RbCdClBr2 (P21/m), -0.75% biaxial strain in the (001) plane / r2SCAN meta-GGA / static permittivity: 7.7
MoNi (P4/mmm) / DFT-LDA / elastic constant C13: 233.8 GPa / elastic constant C33: 344.6 GPa / elastic constant C44: 160.5 GPa / Drude plasma energy (mean over directions): 7.136 eV / Drude plasma energy (in the basal plane): 7.658 eV / Drude plasma energy (along c): 5.955 eV
TiVMo2N2 (Imm2) / PBEsol+DMFT / largest lasting moment of a d shell in the paramagnet: 0.166 μB / largest instantaneous moment of a d shell: 1.776 μB / mass enhancement of the quasiparticles: 1.200
Cu5In (P-62m) / DFT (PBEsol) / density of states within about 0.2 eV of the Fermi level: 0.302 states/eV per atom / Drude plasma energy (mean over directions): 7.976 eV / Drude plasma energy (in the basal plane): 7.550 eV / Drude plasma energy (along c): 8.767 eV / resistivity times mean free path, ρλ (mean over directions): 8.446 10⁻¹⁶ Ω m² / resistivity times mean free path, ρλ (in the basal plane): 9.232 10⁻¹⁶ Ω m²
BaSeBr (Immm) / MS2 (remark: doubtful: it includes the strain energy of another functional's geometry) / energy of formation: -1.99 eV/atom
rock-salt ZrN (Fm-3m), +1.2% uniaxial strain along [001] / DFT (PBEsol) / resistivity times mean free path, ρλ (in the basal plane): 6.612 10⁻¹⁶ Ω m² / resistivity times mean free path, ρλ (along c): 6.712 10⁻¹⁶ Ω m² / energy relative to the unstrained cell: 2.774 meV/atom / uniaxial stress, positive in tension: 6.104 GPa
NaTlSe2 (R3m) / r2SCAN meta-GGA / mean electron mass: 0.10 m_e
ordered In0.25Ga0.75As0.5Sb0.5 (R3m) / BEEF-vdW (remark: doubtful: it includes the strain energy of another functional's geometry) / energy of formation: -0.16 eV/atom
SrLaAg2Sb2 (P-3m1) / vdW-DF-cx / volume: 27.2 Å³/atom
MoS3 (molybdenum trisulphide) (P4/ncc) / TM (remark: doubtful: it includes the strain energy of another functional's geometry) / energy of formation: -0.36 eV/atom; vs lab value: MoS3 (phase not stated): formation enthalpy -257.3 kJ/mol, or -0.6667 eV/atom (298 K)
NbS (niobium monosulfide) (P-6m2), -1% biaxial strain in the (10-10) plane / r2SCAN meta-GGA / lattice constant c: 3.281 Å / density: 6.716 g/cm³ / mean distance to the nearest neighbour: 2.511 Å / shortest distance from S to its first shell of neighbours: 2.511 Å / longest distance from S to its first shell of neighbours: 2.518 Å / strain normal to the (10-10) plane: 0.843 %; vs lab value: unstrained NbS (WC type, P-6m2): a = 3.32, c = 3.23 Å (S-poor, in equilibrium with Nb, X-ray powder diffraction)
CaIr2BP (I4mm) / DFT-LDA / density of states within about 0.2 eV of the Fermi level: 0.257 states/eV per atom
Hf2GeTiO8 (Cmmm) / DFT (PBEsol) / shear modulus (Hill average): 111.5 GPa / Young's modulus (Hill average): 287.7 GPa / Poisson's ratio (Hill average): 0.291 / longitudinal speed of sound in a polycrystal: 7.082 km/s / transverse speed of sound in a polycrystal: 3.848 km/s
Nb2CSb MAX phase / HSE06 hybrid DFT / elastic constant C33: 303.4 GPa / elastic constant C44: 128.3 GPa / Poisson's ratio (Hill average): 0.288 / longitudinal speed of sound in a polycrystal: 6.106 km/s / transverse speed of sound in a polycrystal: 3.332 km/s / elastic Debye temperature: 442.2 K
Ta3Ni (P4/mmm) / HSE06 hybrid DFT / theoretical band gap: 0.00 eV
CaMgPd2O6 (Amm2) / DFT (PBEsol) (remark: doubtful) / static permittivity: 19.1
AuSbO2 (P2_1/m) / r2SCAN meta-GGA / bulk modulus: 40 GPa
Heusler TiCu2Al, -0.8% biaxial strain in the (001) plane / DFT-LDA / density of states within about 0.2 eV of the Fermi level: 0.404 states/eV per atom / mean Fermi velocity: 5.130 10⁵ m/s / energy relative to the unstrained cell: 0.530 meV/atom / mean in-plane stress, positive in tension: -0.986 GPa
BaIn5 (P6/mmm) / HSE06 hybrid DFT / lowest optical phonon at the zone centre (negative if imaginary): 40.64 cm⁻¹
CaRhCoP2 (I-4m2), +4.5% shear strain between [110] and [001] / HSE06 hybrid DFT / theoretical band gap: 0.00 eV
SrIn2O4 (strontium indate) (P2_1/m) / r2SCAN meta-GGA / volume: 14.7 Å³/atom; vs lab value: SrIn2O4 (Pnma): volume 13.10 Å³/atom (diffraction)
CoPdAu2In (P3m1) / PBEsol+SOC (remark: not the ground state) / net moment: 0.39 μB/atom
MgZr3N (Pmmm), -2.4% biaxial strain in the (100) plane / PET-OMAD-S (machine-learned potential) (remark: without LO-TO splitting) / top optical phonon: 593 cm-1
Pd2CuIn (P4/mmm) / DFT-LDA / density of states within about 0.2 eV of the Fermi level: 0.217 states/eV per atom / mean Fermi velocity: 6.679 10⁵ m/s
MgWO4 (C2/c) / rVV10 / theoretical band gap: 3.55 eV; vs lab value: MgWO4 (wolframite, monoclinic, P2/c): band gap 4.06 eV
ordered MnCdS0.5Se1.5 (R3m) / r2SCAN meta-GGA (remark: not the ground state) / energy of formation: -0.79 eV/atom
GaAl2Sb3 (C222) / PET-OMAD-S (machine-learned potential) / energy of formation: -0.12 eV/atom
Ba3Hf2O7 (I4/mmm) / r2SCAN+D3(BJ)-ATM / static permittivity: 29.2
NaBeSb (P6_3/mmc) / PET-MAD-S 1.6 (machine-learned potential) / energy of formation: -0.30 eV/atom
Pt3Sn2Pb (R32) / HSE12 / theoretical band gap: 0.00 eV
SnS2 (tin(IV) sulfide) (Pnnm) / mBJ / theoretical band gap: 0.48 eV; vs lab value: SnS2 (P-3m1): band gap 2.34 eV (indirect absorption edge at 5-300 K)
CsNa2SbSe3S (Cm) / HSE06 hybrid DFT (remark: doubtful: it includes the strain energy of another functional's geometry) / energy of mixing from CsNa2SbSe4 and CsNa2SbS4 in the I-42m structure: 1.554 meV/atom